With r2SCANh, we obtain for Ba$_{2}$H$_{3}$I in P$\bar{3}$m1 a theoretical least direct gap of 3.68 eV, a theoretical band gap with spin-orbit coupling of 3.28 eV, a density of 4.72 g/cm³ and an energy above competing phases of -12 meV/atom.
With HSE06, we obtain for calcium sulfate in P2$_{1}$3 a theoretical least direct gap of 7.44 eV.
Calculations on TaLi$_{2}$N$_{2}$F in Pmmn with HSE06 yield a theoretical least direct gap of 2.79 eV.
With PBE, we obtain for HfZnF$_{6}$ in P$\bar{3}$1c a theoretical least direct gap of 6.09 eV.
Calculations on CsAlTeS in Cc with HSEsol yield a theoretical least direct gap of 3.83 eV, a density of 3.71 g/cm³ and an energy above competing phases of 13 meV/atom.
Calculations on K3As in Fm-3m with HSE06 yield a theoretical least direct gap of 1.43 eV.
In experiments on ThOS (P4/nmm), the band gap is 2.22 eV (single crystal, single-crystal optical absorption). Calculations on thorium oxysulfide in P4/nmm with HSE06 yield a theoretical least direct gap of 2.05 eV.
Calculations on Mg$_{2}$BaSi$_{2}$O$_{7}$ in C2/c with HSE06 yield a theoretical least direct gap of 6.50 eV, a density of 3.67 g/cm³ and an energy above competing phases of 0 meV/atom.
Calculations on K3MgH5 in I4/mcm with r2SCAN+rVV10 yield a theoretical least direct gap of 3.80 eV.
With HSE06, we obtain for RbLiS in P4/nmm a theoretical least direct gap of 4.03 eV.
Calculations on MoFeI$_{5}$ in C2/m with r2SCAN+U+rVV10 yield a theoretical least direct gap of 2.18 eV.
Calculations on Mn$_{3}$MgTe$_{4}$ in P$\bar{4}$m2 with r2SCAN+rVV10 yield a theoretical least direct gap of 2.14 eV.
With HSE06, we obtain for strontium fluorochloride in I4$_{1}$md a theoretical least direct gap of 6.72 eV.
With HSE06, we obtain for TaI$_{2}$Br$_{3}$ in Pmmn a theoretical least direct gap of 2.83 eV and a theoretical band gap with spin-orbit coupling of 2.52 eV.
As measured, CuBS2 (I-42d) has an optical gap of 3.61 eV (at an unstated temperature, by diffuse reflectance, on a powder). With r2SCANh, we obtain for CuBS2 in I-42d a theoretical least direct gap of 2.60 eV, a density of 4.09 g/cm³ and an energy above competing phases of -47 meV/atom.
With HSE06, we obtain for Nb$_{3}$Ra$_{2}$RbO$_{10}$ in Cm a theoretical least direct gap of 3.93 eV, a theoretical band gap with spin-orbit coupling of 3.39 eV, a density of 6.76 g/cm³ and an energy above competing phases of 43 meV/atom.
With r2SCAN, we obtain for Cr2VF6 in P21/c a theoretical least direct gap of 0.92 eV.
Calculations on NiNaF$_{4}$ in Cmc2$_{1}$ with HSE06 yield a theoretical least direct gap of 2.66 eV and a density of 3.55 g/cm³.
Calculations on BaBiO2Br in C2/m with HSE06 yield a theoretical least direct gap of 4.53 eV.
With HSE06, we obtain for BiCuSBr2 in Cmcm a theoretical least direct gap of 1.16 eV.
Calculations on InSbTe$_{3}$ in R3m with HSE06+D3 yield a theoretical least direct gap of 0.72 eV, a density of 6.88 g/cm³ and an energy above competing phases of 2 meV/atom.
Experimentally, Bi0.5Na0.5TiO3 (rhombohedral perovskite, R3c) has a band gap of 3.07 eV (powder, UV-vis absorption). With HSE06, we obtain for sodium bismuth titanate in Pmc2$_{1}$ a theoretical least direct gap of 3.85 eV.
Calculations on rubidium lead fluoride in Pnma with HSE06 yield a theoretical least direct gap of 5.44 eV.
In the lab, BaTeO3 (P21/m) shows a smallest direct gap of 3.8 eV (powder, diffuse reflectance). With HSE06, we obtain for barium tellurite in P2$_{1}$/m a theoretical least direct gap of 3.90 eV.